First-principles data

[PET-OMat-S (machine-learned potential)] HfWN2 (P-6m2): VRH shear modulus G = 190.1 GPa, Young's modulus E in the Hill approximation = 472.7 GPa, elastic stiffness constant C11 = 561.0 GPa, elastic stiffness constant C12 = 146.6 GPa, elastic stiffness constant C13 = 185.6 GPa, elastic stiffness constant C33 = 608.5 GPa
[r²SCAN] antifluorite diberyllium carbide, at p = 10 GPa: average volume per atom = 6.5 Å3/atom; vs measured: Be2C (Fm-3m) at ambient pressure: volume 6.77 Å³/atom (diffraction)
[PBE] cobalt monoaluminide (R-3m) (remark: doubtful): D(E) averaged from about 0.4 eV below to about 0.4 eV above E_F = 0.450 states/eV per atom
[GFN1-xTB (tight binding)] bromargyrite (silver(I) bromide): calculated VBM–CBM gap = 1.80 eV; vs measured: band gap 2.7 eV (indirect)
[PBEsol] Sc3TiN4 (Pm-3m) (remark: doubtful): D(E) averaged from about 0.4 eV below to about 0.4 eV above E_F = 0.163 states/eV per atom
[PET-OMat-S (machine-learned potential)] antifluorite lithium sulphide (Fm-3m): directionally averaged lattice thermal conductivity κ_L at room temperature = 11.45 W m-1 K-1, average lattice thermal conductivity of the isotopically pure crystal at room temperature = 11.91 W m-1 K-1
[PBEsol] CaBe2As2 (P-3m1): elastic stiffness constant C33 = 147.1 GPa, elastic stiffness constant C44 = 35.71 GPa, Poisson's ratio (Hill) = 0.234, longitudinal wave velocity of the polycrystalline aggregate = 5.913 km/s, transverse sound velocity v_t of the polycrystalline aggregate = 3.483 km/s, elastic Debye temperature θ_D = 444.3 K
[PBEsol] CaTl (R-3m): D(E) averaged from about 0.4 eV below to about 0.4 eV above E_F = 0.490 states/eV per atom, VRH shear modulus G = 21.26 GPa, Young's modulus E in the Hill approximation = 53.59 GPa, elastic stiffness constant C11 = 73.57 GPa, elastic stiffness constant C12 = 22.62 GPa, elastic stiffness constant C13 = 15.46 GPa